First-principles data

Sn4SiCGe4 (P1, no. 1) was studied in r2SCAN, where its cell length a equals 5.785 Å, its cell length b equals 6.989 Å, its unit-cell parameter c equals 7.065 Å, its density ρ equals 5.594 g/cm3, its ⟨dNN⟩ equals 2.307 Å and its shortest bond length from Ge to its first coordination sphere equals 2.415 Å. Within r2SCAN, 2H-CsNiF3 (spin-unpolarized) is found to have a cell length a of 6.229 Å, a unit-cell parameter c of 5.116 Å, a density ρ of 4.801 g/cm3 and a ⟨dNN⟩ of 2.232 Å. In experiments on CsNiF3 (P63/mmc), a = 6.236, c = 5.225 Å (diffraction). Within r2SCAN, Cd2Hg2STe3 (P3m1, no. 156) ((0001) biaxial strain, ε = -0.5%) is found to have a cell length a of 4.509 Å, a unit-cell parameter c of 14.87 Å, a density ρ of 6.600 g/cm3, a ⟨dNN⟩ of 2.727 Å, a shortest bond length from Hg to its first coordination sphere of 2.687 Å and a d_max from Hg to its first coordination shell of 2.849 Å. Within r2SCAN+rVV10, Mo3WTe8 (Imm2) (+0.75% biaxial strain in the (010) plane) is found to have a cell length a of 3.573 Å, a cell length b of 28.30 Å, a unit-cell parameter c of 6.189 Å, a density ρ of 7.919 g/cm3, a ⟨dNN⟩ of 2.729 Å and a shortest bond length from Te to its first coordination sphere of 2.728 Å.